DFT results

## Mo2W3 (space group Fmmm), (010) facet, 4.5 Å film
DFT-PBEsol results
work function φ: 4.3 eV

## KRb3Ni2O4 (space group Amm2)
SevenNet-0+D3(BJ) (machine-learned potential) results
vt (polycrystal): 1.832 km s⁻¹
θD from elastic constants: 218.3 K

## SC16 gallium arsenide
DFT-PBE results
length of lattice vector a: 7.069 Å

## spinel FeNi2S4
DFT-PBEsol results
ΔEf: -0.5 eV per atom

## AsGaInN (space group R3m)
DFT (LDA) results
near-Fermi-level density of states (DOS, window half-width ≈ 0.4 eV): 0.277 states/eV per atom

## Cu2Te2Tl (space group I4/mmm), Ni_{Cu}, 1 in 10
DFT (LDA) results
near-Fermi-level density of states (DOS, window half-width ≈ 0.4 eV): 0.414 states/eV per atom

## BaP2Zn2 (space group I4/mmm), (101) facet, 11.4 Å film
DFT-PBEsol results
VBM depth below vacuum: 4.6 eV
experiment: BaP2Zn2 (I4/mmm): ionisation energy 4.9 eV (powder, photoelectron yield spectroscopy)

## LaYNb2O8 (space group C2), neutral La-on-Nb antisite (site 2 of 2), 24-atom cell, from the pure elements
revPBE results
remark: doubtful: it includes the strain energy of another functional's geometry
formation enthalpy: 3.9 eV

## N3Ti2Zr (space group Immm)
DFT-PBE results
V/N: 11 Å³/atom

## NbO5Ta (space group Pmn21), (100) facet, 9.6 Å film
DFT-PBE results
theoretical min. direct gap: 2.149 eV

## Ba2N (space group R-3m)
DFT-r2SCAN results
near-Fermi-level density of states (DOS, window half-width ≈ 0.2 eV): 0.528 states/eV per atom
mean Fermi speed: 3.119 10⁵ m/s

## B11 AgTi
PET-OMat-S (machine-learned potential) results
ΔEf: -0.1 eV per atom
experiment: formation enthalpy -3.199 kJ/mol (powder, direct synthesis calorimetry)

## TaNbTc2 (space group Fm-3m), (110) surface, 6.8 Å film
DFT-PBEsol results
remark: doubtful
near-Fermi-level density of states (DOS, window half-width ≈ 0.2 eV): 0.860 states/eV per atom

## Si2TaTi (space group Cmmm), (100) facet, 3.6 Å film
DFT-PBE results
remark: doubtful
near-Fermi-level density of states (DOS, window half-width ≈ 0.2 eV): 1.182 states/eV per atom

## Fe3CoNi4 (space group Pm)
EAM (force field) results
incompressibility: 144 GPa

## Cs2CoS2 (space group Ibam)
DFT-PBE results
magnetic moment per atom: 0.6 Bohr magnetons per atom

## BiI2SbSe2 (space group P21/m)
PBE+D3(BJ) results
length of lattice vector a: 8.626 Å
b: 4.157 Å
lattice constant c: 10.50 Å
calculated density: 6.551 g/cm³
mean nearest-neighbour distance: 2.866 Å
β (conventional cell): 90.12 degrees

## GeSiW (space group Pmmn)
PET-OMat-S (machine-learned potential) results
lowest Γ-point phonon frequency excluding acoustic modes (imaginary reported as negative): 110.9 cm⁻¹

## Ir3O8Ti (space group P2/m), v_{O}⁰ (site 2 of 4), 24-atom cell, from the pure elements
MACE-MPA-0 (machine-learned potential) results
formation enthalpy: 3.4 eV

## 4H-tin disulfide, 2D sheet, 2 layers
rSCAN results
VBM depth below vacuum: 7.1 eV
experiment: SnS2 (P-3m1): ionisation energy 6.44 eV (single crystal, 300 K, slight surface contamination, possible band bending, XPS)

## nickel (Ni)
DFT-r2SCAN results
near-Fermi-level density of states (DOS, window half-width ≈ 0.4 eV): 1.204 states/eV per atom
spin polarization ratio near the Fermi energy: -74.00 %
largest single-site spin moment (m_max): 0.776 μB
experiment: ordered moment 0.6 μB (for Ni, reduced to saturation at 0 K)

## Cu2GeO4 (space group I-42m)
BLYP results
remark: doubtful: it includes the strain energy of another functional's geometry
ΔEf: -0.9 eV per atom

## FKNb4O5 (space group P4/mmm), N_{O} (4-fold site), 1 in 15
DFT-PBEsol results
near-Fermi-level density of states (DOS, window half-width ≈ 0.4 eV): 0.289 states/eV per atom

## CdMoO6Te (space group P-421m), 2D sheet, 2 layers
PBE+D3(BJ) results
mean nearest-neighbour distance: 1.877 Å
thickness excluding van der Waals radii: 17.02 Å
mean interlayer d-spacing: 9.126 Å

## AsNbPTa (space group Imm2), (100) facet, 10.1 Å film
optB88-vdW results
near-Fermi-level density of states (DOS, window half-width ≈ 0.2 eV): 0.487 states/eV per atom

## C10Ge7SiSn2 (space group C2)
DFT-r2SCAN results
CBM effective mass: 0.33 mₑ

## Ti3O5 (space group Cmcm)
MACE-MPA-0 (machine-learned potential) results
ΔEf: -3.1 eV per atom
experiment: Ti3O5 (C2/m): formation enthalpy -3.184 eV/atom (298 K)

## Zr2W2C3 (space group R3m), V substituting for W (site 1 of 2), 1 in 8
DFT-r2SCAN results
remark: doubtful: it includes the strain energy of another functional's geometry
ΔE_sub: -0.7 eV

## Cu7Ni5Al4 (space group P-43m)
EAM (force field) results
incompressibility: 106 GPa

## GeO4Zr (space group P21/m), (010) facet, 7.4 Å film
WC results
remark: doubtful: it includes the strain energy of another functional's geometry
surface energy: 0.8 J m-2

## MoSi4W (space group C2/m), (100) facet, 7.8 Å film
DFT-PBEsol results
near-Fermi-level density of states (DOS, window half-width ≈ 0.2 eV): 0.566 states/eV per atom

## monoclinic InGaO3 (space group C2/m)
HSE06@PBE results
theoretical bandgap energy: 3.1 eV
experiment: band gap 3.3 eV (β-Ga2O3 type, approximate)